Formula	Space group	Case	Method	Result	experimental value
TiSi2C2Sn	P3m1	-	DFT-LDA	density of states within about 0.4 eV of the Fermi energy 0.441 states/eV per atom; spin polarization around the Fermi energy 4.80 %; largest local spin magnetic moment μ_spin 0.263 μ_B	-
CuAlAs₂P₂	C2, #5	-1% (001) biaxial strain	GGA-PBEsol	calculated Eg^dir 1.130 eV	-
Ga3NP2	P3m1	-	PET-OMat-S (machine-learned potential)	bulk elastic modulus 87 GPa	-
iron cobalt boride (Fe₂Co₂₁B₆)	Fm3̄m, #225	-	GGA-PBEsol	density of states within about 0.4 eV of the Fermi energy 1.073 states/eV per atom; spin polarization around the Fermi energy -49.51 %; largest local spin magnetic moment μ_spin 2.811 μ_B	-
rock-salt SnTe	Fm3̄m, #225	-	AM05	average volume per atom 31.2 Å³/atom	volume 31.55 Å³/atom (diffraction)
Pr4Mn3B6	R-3m	-	GGA-PBE	a 5.451 Å; c-axis length 23.48 Å	-
brookite TiO₂	Pbca, #61	+0.5% (001) biaxial strain	SevenNet-0 (machine-learned potential)	average volume per atom 11.1 Å³/atom	unstrained TiO2 (Pbca): volume 10.72 Å³/atom (diffraction)
perovskite KZnF₃	Pm3̄m, #221	-	HSE	calculated Eg^dir 8.010 eV	-
scandium iron antimonide (Sc₅FeSb₃)	P6₃/mcm, #193	-	DFT-LDA	density of states within about 0.4 eV of the Fermi energy 0.955 states/eV per atom; spin polarization around the Fermi energy -9.67 %; largest local spin magnetic moment μ_spin 1.246 μ_B	-
TiWAl2	P4/mmm	-	EAM (force field)	bulk elastic modulus 108 GPa	-
Ir-Co-Cu-Al compound IrCoCuAl	F4̄3m, #216	-	PET-OMat-S (machine-learned potential)	lowest zone-center optical phonon frequency (negative if imaginary) 153.7 cm^-1	-
hafnium zirconium tantalum silicide (Hf₂ZrTaSi₄)	Pmm2, #25	-	RPBE	density of states within about 0.2 eV of the Fermi energy 0.443 states/eV per atom	-
molybdenum bismuth bromide (MoBiBr)	P6̄m2, #187	-	DFT-LDA	density of states within about 0.2 eV of the Fermi energy 1.132 states/eV per atom	-
cubic LaAlO₃	Pm3̄m, #221	+3% (111) biaxial strain	PET-MAD-S 1.6 (machine-learned potential)	lowest zone-center optical phonon frequency (negative if imaginary) 97.46 cm^-1	-
strontium manganese gallium fluoride (Sr₂MnGaF₉)	P2₁, #4	-	r²SCAN	magnetic moment 0.38 μB per atom	-
titanium vanadium niobium oxide (TiV₂NbO₈)	Pm, #6	-2% (010) biaxial strain	GGA-PBEsol	average volume per atom 16.3 Å³/atom	-
magnesium zinc oxide (MgZnO₂)	P3m1, #156	-	GGA-PBEsol	average volume per atom 11.9 Å³/atom	-
HfMoCN	P3m1, #156	-3.6% (0001) biaxial strain	GGA-PBEsol	calculated band gap 0.00 eV	-
Ca₆SnGeO₂	P4/mmm, #123	(001) biaxial strain, ε∥ = +2.4%, ε⊥ = 0	DFT-LDA	total energy per atom referenced to zero strain 11.36 meV per atom; average in-plane normal stress (+ tensile, − compressive) 3.466 GPa	-
barium lead zirconium oxide (BaPbZr₂O₆)	Amm2, #38	-3% (100) biaxial strain	GGA-PBEsol	average volume per atom 13.9 Å³/atom	-
zinc zirconium titanium oxide (Zn₂ZrTiO₆)	R3̄, #148	ordered R3̄ structure with 0% unlike-atom pairs	GGA-PBE	formation energy per atom -2.44 eV per atom	-
hafnium tin oxide (HfSnO₄)	Cmmm, #65	-	GGA-PBE	average volume per atom 12.7 Å³/atom	-
InGa3N4	Pc	-	vdW-DF-cx	electron band mass 0.10 m₀	-
hexagonal GaN	-	+1% (0001) biaxial strain	GFN1-xTB (tight binding)	average volume per atom 13.2 Å³/atom	unstrained GaN (P63mc): volume 11.52 Å³/atom (diffraction)
potassium lead tin chloride (K₂PbSnCl₆)	P4/mmm, #123	-	r²SCAN	electron band mass 0.24 m₀	-
thortveitite-type Mn₂V₂O₇	-	uniaxial strain ε = +2.4% along [010]	vdW-DF	largest local spin magnetic moment μ_spin 4.395 μ_B; total energy per atom referenced to zero strain 1.731 meV per atom; uniaxial stress σ (positive in tension) 1.748 GPa	unstrained Mn2V2O7 (alpha, triclinic, P-1): ordered moment 5.19 μB (single crystal, for Mn, 4 K, single-crystal neutron diffraction refinement)
lanthanum lutetium oxide (LaLuO₃)	R3̄c, #167	at 16 gigapascals	GGA-PBEsol	average volume per atom 13.2 Å³/atom	-
BaZnOSe	Pm, #6	+1.5% (001) biaxial strain	GGA-PBE	electron band mass 0.38 m₀	-
iron chromium sulfide (FeCr₂S₄)	Fd3̄m, #227	uniaxially strained by +2.4% along [110], zero transverse strain	GGA-PBEsol	magnetic moment 0.29 μB per atom	unstrained FeCr2S4 (spinel, Fd-3m): saturation moment per atom 0.214 μB
σ-Ta2Al	P42/mnm	-	r²SCAN	a 9.904 Å; c-axis length 5.196 Å; ρ 12.67 g/cm³; mean NN distance 2.655 Å; shortest Al nearest-neighbour distance 2.680 Å; largest Al–ligand distance in the first coordination shell 3.065 Å	a = 9.828, c = 5.232 Å (Nb2Al type), density 12.774 g/cm³ (X-ray)
TaTi3Si4	Pm	-	PET-MAD-S 1.6 (machine-learned potential)	isotropic shear modulus μ (Hill approximation) 101.7 GPa; VRH Young's modulus 248.9 GPa; ν_VRH 0.224; polycrystalline P-wave velocity 6.824 km s⁻¹; transverse wave speed cT in a polycrystalline solid 4.072 km s⁻¹; Debye temperature ΘD from the average sound velocity 546.7 K	-
hafnium titanium selenide (HfTi₄Se₁₀)	P3̄m1, #164	uniaxial strain ε = +1.5% along [11̄00]	SCAN	density of states within about 0.4 eV of the Fermi energy 0.218 states/eV per atom	-